Computed values

RbBr [No. 221], +1% (001) biaxial strain by DFT (r2SCAN) -> calculated E_g 5.03 eV; vs measured: unstrained RbBr (rock salt, Fm-3m): band gap 7.2 eV (mostly low-temperature values)
CrSBr [No. 59], ferromagnetic order by optB88-vdW -> calculated E_g 0.21 eV; vs measured: CrSBr (Pmmn): optical gap 1.37 eV (20 K, exciton resonance from polarised reflectance)
Hf₂SrCaO₆ [No. 123] by PBE0@PBE -> calculated E_g 6.29 eV
SnInAg₂ [No. 65], -1% (010) biaxial strain by DFT (r2SCAN) -> calculated E_g 0.00 eV